Calculated properties

SrMnPb (P4/nmm), on the lattice of SrMnGe by PBEsol+SOC => calculated E_gap 0.0 eV
SrLaAg2Si2 (Pmma) by DFT-PBEsol => formation energy per atom -0.5 eV atom⁻¹
CdTi2Mo (P4/mmm) by DFT-PBEsol => K_0 131 GPa
Cs2InBiI6 (Fm-3m), -3% biaxial strain in the (111) plane by DFT-HSE06 => V/N 50 Å³ per atom
delafossite CuAlO2 (R-3m), +2% uniaxial strain along [0001], other dimensions held by LAK (remark: doubtful) => hole conductivity effective mass (directional harmonic mean) 2.243 m_e [measured: unstrained CuAlO2 (delafossite 3R, R-3m): hole mass = 0.9 m_e (single crystal, in the basal plane, 300 K, ARPES)]
Ag2SnGeSi2P6 (P1), P1 order with 50% unlike pairs by HISS (remark: doubtful) => calculated E_gap 0.6 eV
Hf6AlGaP (P-6) by DFT-r2SCAN => theoretical density 11.47 g cm⁻³, nearest-neighbor distance averaged over all atoms 2.757 angstrom, lattice parameter along the a axis 7.483 angstrom, length of lattice vector c 3.579 angstrom, average distance from the Hf site to its first coordination shell 3.045 angstrom
VFe3 (Pm-3m) by RPA@PBEsol (remark: doubtful: it includes the strain energy of another functional's geometry) => formation energy per atom 0.1 eV atom⁻¹
Na2H16SO12 (P-1), +0.75% biaxial strain in the (001) plane by DFT (LDA) (remark: doubtful) => hole conductivity effective mass (directional harmonic mean) 8.536 m_e
TiAl2 (Cmmm), +4.5% shear strain between [001] and [010] by MEAM (force field) => strain energy E_s 7.338 meV per atom, shear component of the stress tensor 3.179 GPa
Sn3VSe3Te5 (P3m1) by r2SCAN+rVV10 => net magnetic moment μ 0.2 μB per atom
Zr3TaC2 (P-3m1) by OFR2 => formation energy per atom -0.7 eV atom⁻¹
CaHfN2 (P4/nmm) by DFT-PBEsol => C13 94.36 GPa, C33 200.7 GPa, C44 38.07 GPa, ν (Hill average) 0.398
MoPt2 (Immm), at 12 GPa by TM => V/N 14 Å³ per atom [measured: MoPt2 (Immm) at ambient pressure: volume = 15.06 Å³/atom (diffraction)]
ZrTaW2C4 (C2/m) by optB88-vdW => V/N 11 Å³ per atom
Pb2Ge3C (Cm) by DFT-r2SCAN => electronic density of states near the Fermi level (within about 0.2 eV) 0.124 states/eV per atom